| formula | symmetry | case | method | remark | result | experiment |
|---|---|---|---|---|---|---|
| HgAgCuI₄ | I4̄ | - | DFT-PBEsol | - | mean electron mass 0.18 electron masses | - |
| InBa₂PO₆ | Fm3̄m | biaxially strained by +2.25% in the (001) plane | DFT-PBEsol | - | lowest optical phonon at the zone centre (negative if imaginary) 107.8 cm⁻¹ | - |
| Pt₅Ti | Cmmm | - | hybrid DFT (HSE06) | - | lowest optical phonon at the zone centre (negative if imaginary) 95.21 cm⁻¹ | - |
| Nb₃Si₅As | C2 | cell parameters taken from Nb₃Ge₅As | DFT-PBEsol | without LO-TO splitting | top optical phonon 351 cm⁻¹ | - |
| InCuSSe | I2₁2₁2₁ | under uniaxial strain of -0.75% in the [001] direction | DFT-PBEsol | - | calculated band gap 0.00 eV | unstrained InCuSSe (alloy, I-42d): band gap 1.2 eV |
| TiIn₂CaO₆ | R3 | - | DFT (r2SCAN) | - | energy of formation -2.56 eV per atom | - |
| NiAgAl | Cmcm | on the lattice of NiCuAl | PET-OMat-S (machine-learned potential) | doubtful: it relaxed to a cell whose proportions differ from the given one's by over 8%; without LO-TO splitting | top optical phonon 402 cm⁻¹ | - |
| NbB₃ | R3̄m | cell parameters taken from MoB₃ | hybrid DFT (HSE06) | - | lowest optical phonon at the zone centre (negative if imaginary) 239.8 cm⁻¹ | - |